First-principles data

GFN1-xTB (tight binding) run on epsilon-Ti2N [P42/mnm] finished: volume = 12.3 Å^3/atom; vs measured: volume 12.37 Å³/atom (diffraction)
optB88-vdW run on beta-cobalt monoaluminide, +2% [001] uniaxial strain (remark: doubtful) finished: average electron speed at the Fermi level = 2.836 10⁵ m/s
DFT (PBEsol) run on rock-salt BaTe [Fm-3m] finished: bulk modulus B = 32 GPa; vs measured: bulk modulus 30.5 GPa (rock-salt)
PET-OMat-S (machine-learned potential) run on W2IrCu [Pmm2, orthorhombic] finished: E_form = 0.02 eV atom⁻¹
DFT (r2SCAN) run on ordered Ge0.75Si0.25 [P3m1, trigonal] finished: volume = 22.0 Å^3/atom
DFT (PBEsol) run on GaAl2AsSb2 [I-4m2] finished: elastic modulus C13 = 43.42 GPa, elastic modulus C33 = 85.91 GPa, elastic modulus C44 = 41.04 GPa, Hill-averaged Poisson ratio = 0.265, Vickers hardness (empirical model) = 4.908 GPa, longitudinal sound velocity v_l (polycrystalline) = 4.725 km s⁻¹
vdW-DF run on NaNCO [R3m], +2% biaxial strain in the (11-20) plane, other dimensions held finished: energy relative to the unstrained structure = 3.173 meV/atom, mean in-plane normal stress in the tension-positive convention = 1.617 GPa
DFT (PBEsol) run on TaWMoRu [F-43m, cubic] finished: bulk modulus B = 288 GPa
DFT (PBEsol) run on L21 HfCu2Al finished: mean density of states in a window of roughly ±0.2 eV centred on E_F = 0.302 states/eV per atom, average electron speed at the Fermi level = 7.600 10⁵ m/s, G_VRH = 55.10 GPa, modulus of elasticity (Hill average) = 146.9 GPa, elastic modulus C11 = 192.6 GPa, elastic modulus C12 = 123.9 GPa
DFT (r2SCAN) run on beta-tin elemental silicon [I4_1/amd, tetragonal] finished: mean density of states in a window of roughly ±0.2 eV centred on E_F = 0.329 states/eV per atom, average electron speed at the Fermi level = 13.14 10⁵ m/s, E − E(diamond structure) = 435.6 meV/atom
DFT (r2SCAN) run on ordered Zr0.5Hf0.5N [P-6m2, hexagonal] finished: mean density of states in a window of roughly ±0.2 eV centred on E_F = 0.256 states/eV per atom, G_VRH = 158.6 GPa, modulus of elasticity (Hill average) = 397.1 GPa, elastic modulus C11 = 522.9 GPa, elastic modulus C12 = 151.3 GPa, elastic modulus C13 = 123.6 GPa
GLLB-SC run on InAl2BN4 [P-42m], +1% uniaxial strain along [001] finished: harmonic mean of the directional hole effective masses = 0.611 mₑ
DFT (PBEsol) run on O3-NaRhO2, under biaxial strain of +3% in the (11-20) plane finished: volume = 11.2 Å^3/atom; vs measured: unstrained NaRhO2 (R-3m): volume 10.75 Å³/atom (diffraction)
PBE0 run on Na3VSe4 [I-43m, cubic] finished: calculated direct gap E_g,dir = 2.187 eV
PET-OMAD-S (machine-learned potential) run on AuAlGa [F-43m, cubic] finished: volume = 18.3 Å^3/atom
DFT (PBEsol) run on zincblende aluminum monophosphide, +0.75% shear, axes [001] and [110] finished: mean nearest-neighbour (NN) spacing = 2.368 Å, min. P–1NN distance = 2.368 Å, d_max from P to its first coordination shell = 2.375 Å